Co3 Ru1 (P4/mmm, tetragonal) (with the lattice vectors of MnCo₃) was studied in DFT-PBEsol (remark: doubtful), where its DOS near E_F (about ±0.2 eV) equals 1.428 states/eV per atom.
Within vdW-DF-cx, Ni1 Ru3 (P6₃/mmc, hexagonal) (external pressure of 8 GPa) is found to have a DOS near E_F (about ±0.2 eV) of 1.205 states/eV per atom.
Cu2 Sc1 Zn1 (Fm3̄m, cubic) was studied in DFT (LDA), where its DOS near E_F (about ±0.2 eV) equals 0.611 states/eV per atom and its ⟨v_F⟩ equals 4.879 10⁵ m/s.
Within DFT-HSE06, Cu1 Mo1 Se3 Te1 (Pm, monoclinic) is found to have a DOS near E_F (about ±0.2 eV) of 0.437 states/eV per atom.
UNi2P2 (I4/mmm) was studied in rev-vdW-DF2 (remark: doubtful: the average over energy may be far from the value at the Fermi level itself, and can even change the other way), where its DOS near E_F (about ±0.2 eV) equals 1.272 states/eV per atom.
CeGa (Cmcm) was studied in optB88-vdW+SOC, where its DOS near E_F (about ±0.2 eV) equals 3.246 states/eV per atom, its largest local spin magnetic moment μ_spin equals 0.735 μB and its maximum on-site orbital magnetic moment (absolute value) equals 0.455 μB.
Within DFT-PBEsol, Eu1 Se2 (P4/nmm, tetragonal) is found to have a DOS near E_F (about ±0.2 eV) of 1.704 states/eV per atom, a spin polarization near the Fermi level of 89.82 % and a largest local spin magnetic moment μ_spin of 6.326 μB.
Bi1 Mn1 O3 (Pm3̄m, cubic) was studied in AM05, where its DOS near E_F (about ±0.2 eV) equals 0.305 states/eV per atom, its spin polarization near the Fermi level equals -32.37 % and its largest local spin magnetic moment μ_spin equals 3.359 μB. Experimentally, Bi1 Mn1 O3 (monoclinic perovskite, C2) has an ordered moment of 3.2 μB (for Mn, 20 K, neutron powder diffraction).
Ta3Nb2Rh (P4/mmm) (-1.5% biaxial strain in the (001) plane) was studied in GAM, where its DOS near E_F (about ±0.2 eV) equals 0.836 states/eV per atom.
Within DFT-HSE06, Al1 Co2 W1 (Fm3̄m, cubic) is found to have a DOS near E_F (about ±0.2 eV) of 0.309 states/eV per atom, a spin polarization near the Fermi level of 94.01 % and a largest local spin magnetic moment μ_spin of 1.477 μB.
Within DFT-PBEsol, Ce2 Fe1 Ru1 Si2 (P4̄m2, tetragonal) (remark: doubtful) is found to have a DOS near E_F (about ±0.2 eV) of 2.083 states/eV per atom.
Within rev-vdW-DF2, Ba2IrO4 (I4/mmm) (+2% biaxial strain in the (001) plane, other dimensions held) is found to have a DOS near E_F (about ±0.2 eV) of 0.610 states/eV per atom, a strain energy E_s of 11.59 meV per atom and a mean in-plane stress σ_∥ (positive = tensile) of 5.459 GPa.
Fe3CoPt2Ni2 (Pmmm) (+1.5% uniaxial strain along [100]) was studied in DFT-PBEsol, where its DOS near E_F (about ±0.2 eV) equals 0.768 states/eV per atom, its spin polarization near the Fermi level equals -40.11 %, its largest local spin magnetic moment μ_spin equals 2.795 μB, its strain energy E_s equals 1.543 meV per atom and its σ (uniaxial, tension positive) equals 2.868 GPa.
Ni3InSn3 (Cm) (on the lattice of Ni3PdSn3) was studied in DFT-r2SCAN, where its DOS near E_F (about ±0.2 eV) equals 0.394 states/eV per atom.
Within optPBE-vdW, In2 Mn1 (P4/mmm, tetragonal) is found to have a DOS near E_F (about ±0.2 eV) of 0.639 states/eV per atom, a ⟨v_F⟩ of 4.417 10⁵ m/s, a spin polarization near the Fermi level of -23.82 %, a shear modulus (VRH average) of 35.95 GPa, a Young's modulus (Voigt–Reuss–Hill average) of 89.30 GPa and a C11 of 123.5 GPa.
Within DFT-r2SCAN, Ag1 In4 Ni1 (P4/mmm, tetragonal) (+1% equibiaxial strain in (001)) is found to have a DOS near E_F (about ±0.2 eV) of 0.398 states/eV per atom.
Al3 Ir2 Ru1 Sc3 (P6̄2m, hexagonal) was studied in LAK (remark: doubtful), where its DOS near E_F (about ±0.2 eV) equals 0.719 states/eV per atom.
gamma′-Co₄N (+2.25% equibiaxial strain in (001)) was studied in DFT-r2SCAN, where its DOS near E_F (about ±0.2 eV) equals 0.951 states/eV per atom, its spin polarization near the Fermi level equals -79.39 %, its largest local spin magnetic moment μ_spin equals 2.101 μB, its strain energy E_s equals 13.53 meV per atom and its mean in-plane stress σ_∥ (positive = tensile) equals 9.219 GPa. In the lab, Co4N (Pm-3m) shows an ordered moment of 1.48 μB (film, for Co, 300 K, XMCD).
Cu5WSi4 (P4/mmm) was studied in DFT-PBEsol (remark: doubtful), where its DOS near E_F (about ±0.2 eV) equals 0.467 states/eV per atom.
Within mTASK, Al2 In3 N4 Sb1 (R3m, rhombohedral) is found to have a DOS near E_F (about ±0.2 eV) of 0.097 states/eV per atom.
Within DFT-PBEsol, Ba2 Nb1 O6 Ti1 (P4/mmm, tetragonal) (strained +2.25% in shear between [100] and [001]) is found to have a DOS near E_F (about ±0.2 eV) of 0.205 states/eV per atom, a strain energy E_s of 2.107 meV per atom and a τ_shear of 2.298 GPa.
Within HISS, Au3 Cu4 Rh1 (I4/mmm, tetragonal) is found to have a DOS near E_F (about ±0.2 eV) of 0.263 states/eV per atom, a shear modulus (VRH average) of 44.31 GPa, a Young's modulus (Voigt–Reuss–Hill average) of 121.2 GPa, a C11 of 218.9 GPa, a C12 of 103.9 GPa and a C13 of 143.1 GPa.
Al5 Ni2 Ta1 (I4/mmm, tetragonal) (external pressure of 6 GPa) was studied in rev-vdW-DF2, where its DOS near E_F (about ±0.2 eV) equals 0.276 states/eV per atom.
Within DFT-PBEsol, P3 Y4 (R3̄m, rhombohedral) (external pressure of 4 GPa) is found to have a DOS near E_F (about ±0.2 eV) of 0.285 states/eV per atom.